Computed values

## CrHfF6 (space group I4/mmm), spins alternating (101) planes
r2SCAN results
remark: doubtful
computed band gap: 1.24 eV

## Pb3MgSe4 (space group R-3m, No. 166), -1.5% uniaxial deformation along [1-100]
PBEsol results
remark: doubtful: the gap is so narrow that the bands may be crossed or inverted
computed band gap: 0.04 eV

## MnGe (space group P213), +3% uniaxial strain along [001]
PBEsol results
computed band gap: 0.00 eV
measured: unstrained MnGe (P213): band gap = 0 eV (a metal, no gap)

## HfZrIr2Co2In2 (space group P-4m2)
PBEsol results
computed band gap: 0.00 eV

## dolomite CaMgC2O6, +1.6% uniaxial deformation along [11-20]
HSE06 results
computed band gap: 7.19 eV

## HfIr (space group P4/mmm, No. 123)
PBEsol results
computed band gap: 0.00 eV

## TlPbBr3 (space group I4/mcm)
N12-SX results
computed band gap: 2.70 eV

## TaNbPt (space group Fmmm, No. 69)
HSE06 results
computed band gap: 0.00 eV

## TaPd2Ni (space group I4/mmm, No. 139)
SCAN+rVV10 results
computed band gap: 0.00 eV

## Nb5V2 (space group R-3m, No. 166)
HSE06 results
computed band gap: 0.00 eV

## Ta4CrW3N4 (space group I4mm, No. 107)
r2SCAN results
computed band gap: 0.00 eV

## BeCu3O4 (space group P-43m, No. 215)
AM05 results
computed band gap: 0.00 eV